At the r2SCAN level, KNa$_2$AgO$_2$ [Pnnm] shows a volume of 17.9 Å³/atom.
According to r²SCAN+rVV10, Rb$_2$AgInAs$_2$ [Ibam] has a volume of 28.5 Å³/atom.
At the r²SCAN+rVV10 level, Tl$_2$AgAuTe$_2$ [P$\bar{6}$m2] shows a volume of 29.2 Å³/atom.
Experimentally, Rb3Zr2P5S18 (Cc) has a volume of 27.28 Å³/atom (diffraction). At the r²SCAN+rVV10 level, Rb$_3$Zr$_2$P$_5$S$_{18}$ [Cc] shows a volume of 27.1 Å³/atom.
At the r2SCAN level, Ba$_2$Sr$_3$Al$_9$ [R$\bar{3}$m] shows a volume of 26.4 Å³/atom.
At the r²SCAN+rVV10 level, C$_8$H$_{14}$CuO$_{12}$ [P2$_1$] shows a volume of 8.6 Å³/atom.
At the r²SCAN+rVV10 level, NaTlTeCl$_6$ [P$\bar{3}$1c] shows a volume of 30.6 Å³/atom.
According to r2SCAN, Y2Nb4Zn3C3 [C2/c] has a volume of 15.8 Å³/atom.